compound; space group; observed; functional; calculated band gap [eV]
In15P16V; I-43m; -; DFT-HSE06; 1.8
BiO64W16Zr7; P1; -; DFT-HSE06; 2.5
GeAs4S8; F-43m; -; r2SCAN+rVV10; 1.0
S4Si2Te3Zr2; P-1; -; r2SCAN+rVV10; 0.2
Ga20O39Sn5Te; Cm; -; r2SCANh; 2.7
B4CaCr; Cmmm; -; DFT-r2SCAN; 0.1
TaWTcC2N; Pmm2; -; DFT-r2SCAN; 0.0
La6SnTe7; P2_1; -; r2SCAN+rVV10; 0.3
AgNb3O10Pb2; I4_1/amd; -; DFT-HSE06; 2.9
Al5Ru8Ta3; P4/mmm; -; DFT-r2SCAN; 0.0
O4PtZn2; Imma; -; DFT-HSE06; 2.4
CS14; R-3m; -; evGW0; 4.2
GaHf3InN2; P2/m; -; DFT-r2SCAN; 0.0
Ca15GeN32Si16; P1; -; DFT-HSE06; 3.8
Cu3VO4; I-42m; optical gap 1.17 eV (roughly, at an unstated temperature, by diffuse reflectance, on a powder); DFT-HSE06; 1.8
Bi2Nb2RbW13; P4/nmm; -; r2SCAN+rVV10; 0.0
Cs3O4Ta; Pnma; -; DFT-HSE06; 5.2
AlB3MgO9Sr2; P6_3/m; -; DD-r2SCANH with spin-orbit coupling; 8.4
fergusonite GdNbO4; -; band gap 4.93 eV (monoclinic fergusonite, powder, UV-vis diffuse reflectance); DFT-HSE06; 5.2
beta-C2O4Zn; -; -; DFT-HSE06; 5.2
KBaBi(BO3)2; C2/m; -; DFT-HSE06; 4.3
CCoLu; P4_2/mmc; -; DFT-r2SCAN; 0.0
Ag2S3Si; C2/m; -; DFT-HSE06; 2.5
Co2Mn2RhSb2; P-4m2; -; DFT-r2SCAN; 0.0
GaO4Ta; I4_1md; GaO4Ta (P2/c): band gap 4.61 eV (powder, diffuse reflectance); DFT-HSE06; 4.1
KIrSeS; P-3m1; -; DFT-r2SCAN; 1.3
GeHfO8Zr2; I-42m; -; DFT-r2SCAN; 4.7
OSe3Te; P1; -; DFT-HSE06; 1.9
Be3SSe2; Cmc2_1; -; DFT-HSE06; 4.2
Ba5Hf3O12; P2/m; -; DFT-HSE06; 4.2
N3Re2; Cmcm; -; DFT-r2SCAN; 0.0
Bi4Se12Si3; I-43d; -; DFT-HSE06; 1.8